Formula	Symmetry	System	Method	Remark	Highest phonon wavenumber at q = 0 (without LO–TO splitting) [cm-1]	lab value
La4CuAg2Ga	R-3m	-	SevenNet-l3i5 (machine-learned potential)	without LO-TO splitting	93	-
V3Cu	Cmmm	-	HSE	without LO-TO splitting	246	-
monoclinic VTiB6	Cm	-	MACE-MPA-0 (machine-learned potential)	without LO-TO splitting	821	-
triclinic AuCaF5	P-1	-	SevenNet-0 (machine-learned potential)	without LO-TO splitting	558	-
Mn4OsGa	C2/m	-	PET-OMat-S (machine-learned potential)	without LO-TO splitting	258	-
rhombohedral zinc metasilicate	R3c	-	rigid-ion Morse (force field)	without LO-TO splitting	936	-
HgAsP	P3m1	-	PET-OMat-S (machine-learned potential)	doubtful: it relaxed to a cell whose proportions differ from the given one's by over 8%; without LO-TO splitting	411	-
tetragonal Al2PdFe	P4/mmm	on the lattice of FeNiAl2	HSE	without LO-TO splitting	523	-
SnSi3CGe3	P3m1	-	PET-OMAD-S (machine-learned potential)	without LO-TO splitting	701	-
rhombohedral VNb6	R-3	-	GFN1-xTB (tight binding)	without LO-TO splitting	216	-
tetragonal AgErLa2	I4/mmm	-	MACE-MPA-0 (machine-learned potential)	without LO-TO splitting	97	-
tetragonal CuMgBa	P4/nmm	-	GGA-PBEsol	without LO-TO splitting	260	-
Sc2InB2N5	P-1	-	SevenNet-l3i5+D3(BJ) (machine-learned potential)	without LO-TO splitting	1206	-
rhombohedral In2Hf5N3	R-3m	-	PET-OMat-S (machine-learned potential)	without LO-TO splitting	518	-
tetragonal CoFe2Ge	P4/mmm	-	optPBE-vdW	without LO-TO splitting	274	-
LuSF	R-3m	+3.38% shear strain between [0001] and [11-20]	r²SCAN	without LO-TO splitting	476	-
rhombohedral Hf2TaC2	R-3m	-	MACE-MPA-0 (machine-learned potential)	without LO-TO splitting	608	-
monoclinic Mg3Cd3S4Se2	C2/m	-	MACE-MPA-0+D3(BJ) (machine-learned potential)	without LO-TO splitting	282	-
rhombohedral In3Cs3As2	R-3m	-	PET-MAD-S 1.6 (machine-learned potential)	without LO-TO splitting	173	-
tetragonal Pt6MnTa	P4/mmm	-	GGA-PBEsol	without LO-TO splitting	197	-
tetragonal Au6CuPd	I4/mmm	-	PET-OMat-S (machine-learned potential)	without LO-TO splitting	177	-
Sc2InP	R-3m	-	MACE-MPA-0 (machine-learned potential)	without LO-TO splitting	337	-
Be2Si2PAs3	C2	-	SevenNet-l3i5 (machine-learned potential)	without LO-TO splitting	556	-
cubic potassium hexachlorotellurate(IV)	Fm-3m	on the lattice of Rb2TeCl6	GGA-PBEsol	without LO-TO splitting	288	unstrained K2TeCl6 (phase not stated): highest zone-centre phonon = 301 cm⁻¹ (Raman-active A1g Te-Cl stretch, IR and Raman)
monoclinic ordered In0.6Ga0.4P0.4As0.6	Cm	-	MACE-MPA-0 (machine-learned potential)	without LO-TO splitting	333	-
PtAgCuAl	Pmmm	-	DFT-LDA	without LO-TO splitting	276	-
La2TaNbN4O2	Pm	-	GGA-PBEsol	without LO-TO splitting	891	-
thiourea (thiocarbamide)	Pnma	at 1.5 GPa	HSE06+D3	without LO-TO splitting	3600	CH4N2S (Pnma) at ambient pressure: highest zone-centre phonon = 3377 cm⁻¹ (powder, FTIR transmission)
rhombohedral CuFeO3	R-3	-	PET-OMat-S (machine-learned potential)	without LO-TO splitting	552	-
hexagonal chromium diphosphide	P-6m2	-	DFT-LDA	without LO-TO splitting	546	-
orthorhombic ordered Ti3Al0.5Ga0.5N	Amm2	-	SevenNet-0 (machine-learned potential)	without LO-TO splitting	505	-
monoclinic C8H6Se2	P21/c	at 3 GPa	r2SCAN+D3(BJ)	without LO-TO splitting	3266	-